We ran r2SCAN on SiClF3 in R3m and found that its net magnetization is 0.0 μ_B/atom.
When La3Mg2NbO9 in P-3m1 is calculated with r2SCAN, the volume per atom is 12 Å³/atom.
When TbMg7 in Im-3m is calculated with PBE, the volume per atom is 24 Å³/atom.
We ran PBE on orthorhombic K2PtS2 in No. 71 and found that its volume per atom is 25 Å³/atom. As measured, it has a volume of 23.82 Å³/atom (diffraction).